Simulation summary

[DFT-HSE06] ilmenite-type calcium stannate, +2% (0001) biaxial strain: computed lowest direct band-gap energy E_dir = 4.644 eV
[DFT-r2SCAN] ZrSn3S4Se4 (P3m1) (remark: doubtful): hole effective mass (harmonic mean over directions) = 0.585 m_0
[DFT-HSE06] Ti2NiAl3 (P3m1), in the Ti2AgAl3 lattice: computed band gap E_g = 0.00 eV
[r2SCAN+D3(BJ)-ATM] Na3WO3F3 (R3), +2.4% uniaxial strain along [0001]: low-frequency dielectric constant = 5.8
[SevenNet-l3i5 (machine-learned potential)] Ta4Mo3 (P6/mmm): Hill shear modulus = 43.39 GPa, E_Hill = 122.5 GPa, C11 = 309.4 GPa, C12 = 227.0 GPa, C13 = 180.0 GPa, C33 = 289.9 GPa
[r2SCAN+D3(BJ)] LiH3SO (C2/m): formation energy per atom = -0.88 eV/atom
[HISS] Hf5ZrO6 (P-6), strained +4.5% in shear between [1-100] and [0001]: total energy per atom referenced to zero strain = 12.42 meV/atom, shear stress = 7.115 GPa
[DFT-r2SCAN] BaCoIrCu (Cm): volume = 21.8 Å³/atom
[MACE-MPA-0 (machine-learned potential)] MoRh2 (Cmcm): Hill shear modulus = 137.0 GPa, E_Hill = 354.3 GPa, polycrystalline Poisson's ratio ν (Hill average) = 0.293, v_L (polycrystal) = 6.380 km s⁻¹, speed of sound (shear waves, polycrystal) = 3.451 km s⁻¹, Θ_D (elastic) = 470.0 K
[AM05] In2Al5Sb7 (R3m): hole effective mass (harmonic mean over directions) = 0.149 m_0
[DFT-PBEsol] Mg3VRh4 (P4/mmm): volume = 14.1 Å³/atom
[DFT-r2SCAN] SrCa4Bi2O2 (Pmm2): hole effective mass (harmonic mean over directions) = 0.218 m_0, Γ-point frequency of the computational cell's topmost phonon branch = 431.4 cm⁻¹, alloy formation enthalpy from the P4/mmm parent compounds Sr5Bi2O2 and Ca5Bi2O2 = 10.89 meV/atom
[GFN1-xTB (tight binding)] ordered In0.25Al0.75P0.5As0.5 (P-4m2), under uniaxial strain of -1% in the [110] direction: volume = 22.8 Å³/atom
[r2SCAN+D3(BJ)-ATM] tetragonal potassium niobate, under uniaxial strain of +2% in the [001] direction: lowest q = 0 optical phonon frequency ν_opt (minus sign if imaginary) = -59.55 cm⁻¹, one-third of the trace of the high-frequency dielectric tensor = 4.938, zero-frequency electronic refractive index (directional average) = 2.222, n_e − n_o = -0.245; vs expt.: unstrained KNbO3 (Amm2): electronic permittivity = 4.5 (single crystal, at 1060 nm, square of refractive index at 1.06 um), refractive index = 2.2 (single crystal, at 633 nm); unstrained KNbO3 (orthorhombic, Amm2): size of the birefringence = 0.1789 (single crystal, at 532 nm)
[HISS+SOC] Hg3SSeTe (Cm), in the Cd3SSeTe lattice (remark: doubtful: so small a gap may close between the k-points): computed band gap E_g = 0.07 eV
[DFT-PBEsol] indium phosphate (I-4): CBM effective mass = 0.62 m_0
[DFT (LDA)] Rb2MnI4 (I4/mmm), -1.5% biaxial strain in the (001) plane: magnetic moment = 0.00 Bohr magnetons per atom
[r2SCAN+D3(BJ)] Na2ZrBr6 (Fm-3m): computed band gap E_g = 2.93 eV
[r2SCAN-L] cubic AuCaBi: volume = 27.9 Å³/atom; vs expt.: volume = 26.80 Å³/atom (diffraction)
[DFT (LDA)] beta-molybdenum monoboride, +0.5% (010) biaxial strain: density of states within about 0.2 eV of the Fermi energy = 0.440 states/eV per atom, average electron speed at the Fermi level = 5.945 10⁵ m/s, total energy per atom referenced to zero strain = 0.881 meV/atom, mean in-plane stress σ_∥ (positive = tensile) = 2.990 GPa
[HSE03] WRu2Ni (P4/mmm): volume = 13.1 Å³/atom
[GFN1-xTB (tight binding)] wurtzite boron phosphide (P6_3mc): Γ-point frequency of the computational cell's topmost phonon branch = 789.0 cm⁻¹
[SCAN] WMoSiGe3 (Cm), +1% uniaxial strain along [100], other dimensions held: computed band gap E_g = 0.00 eV
[PET-OMAD-S (machine-learned potential)] MgBeZn2Se4 (R3m): B_0 = 60 GPa
[DFT-HSE06] GaAl2BP4 (Pmm2): volume = 18.0 Å³/atom
[DFT-HSE06] Pb3HgSe4 (P4/mmm): lowest q = 0 optical phonon frequency ν_opt (minus sign if imaginary) = -50.70 cm⁻¹
[DFT-r2SCAN] HgBe3S3Se (R3m), under uniaxial strain of -1% in the [11-20] direction: average Poisson strain = 0.235 %
[SevenNet-l3i5 (machine-learned potential)] ScHfTi2N4 (P2/m): Hill shear modulus = 133.5 GPa, E_Hill = 341.6 GPa, polycrystalline Poisson's ratio ν (Hill average) = 0.279, v_L (polycrystal) = 7.704 km s⁻¹, speed of sound (shear waves, polycrystal) = 4.263 km s⁻¹, Θ_D (elastic) = 643.6 K
[DFT-HSE06] CaBi2O6 (P-31m): lowest q = 0 optical phonon frequency ν_opt (minus sign if imaginary) = 79.97 cm⁻¹
[HISS] In2Ga2AsSbP2 (Pm): computed band gap E_g = 1.06 eV
[LAK] TaNi2 (Immm) (remark: doubtful: it includes the strain energy of another functional's geometry): formation energy per atom = -0.22 eV/atom
[PET-OMat-S (machine-learned potential)] Al4BAs3P2 (R3m): lowest q = 0 optical phonon frequency ν_opt (minus sign if imaginary) = 59.79 cm⁻¹